DFT results

ZnCdS₂ (space group P3m1, No. 156), under biaxial strain of +2% in the (0001) plane, other dimensions fixed
functional: GGA-PBEsol
remark: without LO-TO splitting
ω_max(Γ): 310 cm^-1

GeSi₃ (space group P3m1, No. 156), (101̄0) in-plane biaxial strain of -1%
functional: GGA-PBE
remark: without LO-TO splitting
ω_max(Γ): 490 cm^-1
measured: Si0.75Ge0.25 (diamond-type random alloy, Fd-3m): highest zone-centre phonon 502 cm⁻¹ (film, 300 K, Raman scattering)

AlGaP₂ (space group P3m1, No. 156)
functional: GGA-PBE
remark: without LO-TO splitting
ω_max(Γ): 425 cm^-1

Fe₂STe (space group P6̄m2, No. 187)
functional: SevenNet-l3i5 (machine-learned potential)
remark: doubtful: it relaxed to a cell whose proportions differ from the given one's by over 8%; without LO-TO splitting
ω_max(Γ): 335 cm^-1

NbTa₂C₃ (space group P6̄, No. 174)
functional: PET-OMat-S (machine-learned potential)
remark: without LO-TO splitting
ω_max(Γ): 747 cm^-1

BN (space group Fmm2), +3% biaxial strain in the (010) plane
functional: GFN1-xTB (tight binding)
remark: without LO-TO splitting
ω_max(Γ): 1086 cm^-1
measured: unstrained BN (hexagonal, AA' stacking, P63/mmc): highest zone-centre phonon 1367 cm⁻¹ (infrared spectroscopy)

Hf₂CuLaO₆ (space group P4/mmm, No. 123)
functional: CHGNet 0.3.0 (machine-learned potential)
remark: without LO-TO splitting
ω_max(Γ): 733 cm^-1

Sn₂Mn₃Mo₃ (space group Pm, No. 6)
functional: MACE-MPA-0 (machine-learned potential)
remark: without LO-TO splitting
ω_max(Γ): 208 cm^-1

GeTiO₃ (space group P4mm, No. 99)
functional: GGA-PBE
remark: without LO-TO splitting
ω_max(Γ): 838 cm^-1

Pb₃S₂Se (space group I4/mmm, No. 139)
functional: GGA-PBEsol
remark: without LO-TO splitting
ω_max(Γ): 185 cm^-1

MgCdTe₂ (space group P3m1, No. 156), (0001) in-plane biaxial strain of +0.8%
functional: GGA-PBEsol
remark: without LO-TO splitting
ω_max(Γ): 241 cm^-1

fluorite-type CoSi2 (space group Fm-3m), +4.5% shear strain between [001] and [110]
functional: PET-MAD-S 1.6 (machine-learned potential)
remark: without LO-TO splitting
ω_max(Γ): 322 cm^-1

NiAs-type BaO (space group P63/mmc), +0.5% biaxial strain in the (0001) plane
functional: GGA-PBE
remark: without LO-TO splitting
ω_max(Γ): 409 cm^-1
measured: unstrained BaO (Fm-3m): highest zone-centre phonon 146 cm⁻¹ (infrared TO mode)

SnZrSe₃Te, ultrathin sheet, under an in-plane biaxial strain of +3%
functional: PET-OMAD-S (machine-learned potential)
remark: without LO-TO splitting
ω_max(Γ): 232 cm^-1

AuCs₂SbI₆ (space group P4/mmm, No. 123)
functional: MACE-MPA-0 (machine-learned potential)
remark: without LO-TO splitting
ω_max(Γ): 106 cm^-1

Ca2ZrPbO6 (space group P4/mmm)
functional: GGA-PBE
remark: without LO-TO splitting
ω_max(Γ): 783 cm^-1

Hg₄Te₃Se (space group P4̄3m, No. 215), in the Cd₄Te₃Se lattice
functional: GGA-PBE
remark: without LO-TO splitting
ω_max(Γ): 142 cm^-1

ReW₂ (space group Fmmm, No. 69)
functional: GGA-PBEsol
remark: without LO-TO splitting
ω_max(Γ): 194 cm^-1

BiSbSe₃, ultrathin sheet, under an in-plane biaxial strain of +1.5%
functional: GGA-PBEsol
remark: without LO-TO splitting
ω_max(Γ): 193 cm^-1

ZnMg₃O₄ (space group Pm3̄m, No. 221), at 5 GPa
functional: r²SCAN
remark: without LO-TO splitting
ω_max(Γ): 552 cm^-1

Al₂Ga₅InP₈ (space group Cm, No. 8)
functional: PET-OMat-S+D3(BJ) (machine-learned potential)
remark: without LO-TO splitting
ω_max(Γ): 458 cm^-1

NbSiP (space group P4/nmm, No. 129)
functional: r²SCAN
remark: without LO-TO splitting
ω_max(Γ): 457 cm^-1

WO₂ (space group P6₃/mmc, No. 194)
functional: optB88-vdW
remark: without LO-TO splitting
ω_max(Γ): 726 cm^-1

BiSbSeTe₂ (space group R3m, No. 160), (0001) in-plane biaxial strain of -0.75%
functional: PET-OMAD-S+D3(BJ) (machine-learned potential)
remark: without LO-TO splitting
ω_max(Γ): 173 cm^-1

α-quartz SiO2 (space group P3221)
functional: GGA-PBE
remark: without LO-TO splitting
ω_max(Γ): 1138 cm^-1
measured: highest zone-centre phonon 1157 cm⁻¹ (1.5 K, infrared reflectivity fit)

PtHfS₄ (space group P2/m, No. 10), (100) in-plane biaxial strain of -3.6%
functional: SevenNet-0+D3(BJ) (machine-learned potential)
remark: without LO-TO splitting
ω_max(Γ): 348 cm^-1

tetragonal BaO2 (space group I4/mmm)
functional: GGA-PBEsol
remark: without LO-TO splitting
ω_max(Γ): 919 cm^-1
measured: highest zone-centre phonon 843 cm⁻¹ (powder, Raman)

Y2ScInN4 (space group R3m)
functional: GGA-PBEsol
remark: without LO-TO splitting
ω_max(Γ): 586 cm^-1

Mo₂Ta (space group P3̄m1, No. 164)
functional: EAM (force field)
remark: without LO-TO splitting
ω_max(Γ): 234 cm^-1

wurtzite AlSb (space group P63mc), +3% shear strain between [1-100] and [0001]
functional: GGA-PBEsol
remark: without LO-TO splitting
ω_max(Γ): 319 cm^-1
measured: unstrained AlSb (F-43m): highest zone-centre phonon 319 cm⁻¹ (infrared reststrahlen reflectivity)

CuAgS (space group Cmcm, No. 63), (001) in-plane biaxial strain of +3%
functional: GGA-PBE
remark: without LO-TO splitting
ω_max(Γ): 309 cm^-1

Li2PbO3 (space group C2/c)
functional: GGA-PBEsol
remark: without LO-TO splitting
ω_max(Γ): 609 cm^-1